Computed values

When HRhS₂ (space group Pmn2₁) is calculated with rVV10, the harmonic mean of the directional hole effective masses is 0.925 m_e, the G_VRH is 28.81 GPa, the Young's modulus E in the Hill approximation is 71.34 GPa and the polycrystalline Poisson's ratio ν (Hill average) is 0.238. When a neutral vacant nickel site (Va_{Ni}) (site 1 of 3) in calcium nickel copper germanide (Ca₂Ni₄CuGe₃) (space group P4̄m2) (supercell size: 30 atoms) is calculated with r²SCAN, the mean outward relaxation of the nearest neighbours around the defect is -0.088 Å and the maximum host-atom displacement Δr_max is 0.170 Å. When a neutral Pt vacancy in PtPdCu6 (space group P4/mmm) (32-atom cell) is calculated with HISS, the N(E) within ~0.4 eV of E_F is 0.224 states/eV per atom. We ran r²SCAN on a neutral interstitial hydrogen atom (Hᵢ) in Ta-Nb compound TaNb₂ (space group Cmmm) (24-atom cell, Ta-rich growth conditions) and found that its energy of formation is -0.5 eV. When the (110) surface of Co2CuAl2 (space group I4/mmm) (8.0 Å film) is calculated with r²SCAN (remark: doubtful), the WF is 4.7 eV. When YAgSe2 (space group P-3m1) is calculated with GGA-PBEsol (remark: doubtful), the orientationally averaged electronic relative permittivity ε_r,∞ is 11.44 and the n_∞ (orientational average) is 3.382. When a neutral vacant nitrogen site (Va_{N}) (next to 2 Al and 2 Ga) in indium gallium aluminum nitride (InGaAl₃N₅) (space group Cm) (supercell size: 30 atoms) is calculated with r2SCAN+rVV10 (remark: doubtful), the net spin magnetization integrated over the cell is 0.371 μ_B and the maximum spin magnetic moment on a single atom is 0.028 μ_B. When a neutral vacant rhodium site (Va_{Rh}) in RhCuSiS₄ (space group Imma) (supercell size: 56 atoms) is calculated with HSE, the calculated widest gap in the density of states around E_F is 1.371 eV and the calculated E_gap (HOMO-LUMO) is 0.000 eV. When zinc at the aluminum position (Zn_{Al}) (7-fold site) in Mg-La-Al compound Mg₂La₃Al₇ (space group R3̄m) (sublattice concentration 1/28) is calculated with HSE, the N(E) within ~0.4 eV of E_F is 0.307 states/eV per atom. We ran r²SCAN on the (112̄0) facet of Pd-Au-Ni-Sn compound PdAuNiSn₂ (space group P3m1) (4.4 Å slab) (remark: doubtful) and found that its N(E) within ~0.2 eV of E_F is 0.541 states/eV per atom. When La3FeAu (space group C2/m) is calculated with HSE, the N(E) within ~0.2 eV of E_F is 0.715 states/eV per atom, the spin polarization ratio near the Fermi energy is -7.11 % and the maximum spin magnetic moment on a single atom is 2.821 μ_B. When alpha-GeTe (space group R3m) is calculated with r²SCAN, the calculated widest gap in the density of states around E_F is 0.587 eV and the calculated E_gap (HOMO-LUMO) is 0.587 eV. Experimentally, it has a band gap of 0.6 eV (distorted rock salt).